Benchmark for C5H10N2S5 (P-1)

Volume. Calculations give 11.75 Å³/atom with r²SCAN+rVV10. Measurements give 12.41 Å³/atom (293 K, diffraction).